PBE predicts that Sn3GeO8 in Immm has a cell volume per atom of 12 Å^3/atom.
PET-OMat-S (machine-learned potential) predicts that ZrPdSi2 in P4/mmm has a cell volume per atom of 16 Å^3/atom.
PET-OMat-S (machine-learned potential) predicts that AlGe2TaO6 in Fm-3m has a cell volume per atom of 12 Å^3/atom.
PBE predicts that SrMn3Ni6P5 in P63/mmc, No. 194 has a cell volume per atom of 13 Å^3/atom.
PBE predicts that HfTiO4 in I-4m2 has a cell volume per atom of 13 Å^3/atom.
vdW-DF2 gives LiTl2InF6 in Fm-3m, No. 225 a cell volume per atom of 16 Å^3/atom.
PBEsol gives Mg2Cu in P6222, No. 180 a cell volume per atom of 18 Å^3/atom. As measured, Mg2Cu (Fddd) has a volume of 18.22 Å³/atom (diffraction).
PBEsol predicts that Cu2MnPtS4 in I-42m has a cell volume per atom of 17 Å^3/atom.
PBEsol gives IrNiSi2 in Pmn21, No. 31 (+3% (001) biaxial strain) a cell volume per atom of 14 Å^3/atom.
PBEsol predicts that NaCl-type TbAs (+0.5% uniaxial strain parallel to [110]) has a cell volume per atom of 24 Å^3/atom. In experiments on unstrained TbAs (Fm-3m), the volume is 24.73 Å³/atom (diffraction).
PET-OMat-S (machine-learned potential) gives BP in R-3m, No. 166 a cell volume per atom of 12 Å^3/atom. Measurements on BP (F-43m) find a volume of 11.77 Å³/atom (diffraction).
AM05 gives ordered Ge0.25Si0.75O2 in P3m1, No. 156 a cell volume per atom of 18 Å^3/atom.